DFT-r2SCAN gives LaMgCuSi2 in I-4m2 a volume of 19.1 Å³ per atom.
DFT-r2SCAN gives Pd3Al2 in I4/mmm a volume of 14.3 Å³ per atom.
DFT-r2SCAN gives Ba2Pd6GaAs in R-3m a volume of 21.9 Å³ per atom.
r²SCAN+U predicts that RbBaPuBr6 in P-31c has a volume of 43.5 Å³ per atom.
r²SCAN+rVV10 predicts that Y5Si2Bi2 in Cmce has a volume of 26.6 Å³ per atom.
r²SCAN+rVV10 predicts that C20H14N2O2 in P21/c has a volume of 9.6 Å³ per atom.
DFT-r2SCAN gives BaTiO3 in C2/m a volume of 16.4 Å³ per atom. Experimentally, BaTiO3 (R3m) has a volume of 12.84 Å³/atom (diffraction).
DFT-r2SCAN gives NbCoIrZn in F-43m a volume of 14.2 Å³ per atom.
DFT-r2SCAN predicts that WMoRuRh in Pmmm has a volume of 14.6 Å³ per atom.
DFT-r2SCAN predicts that Y4RhGa in C2/c has a volume of 26.4 Å³ per atom.
r²SCAN+rVV10 gives SrHgSnS4 in Ama2 a volume of 25.8 Å³ per atom.
r²SCAN+rVV10 predicts that Cs3SiS3 in C2/m has a volume of 33.7 Å³ per atom.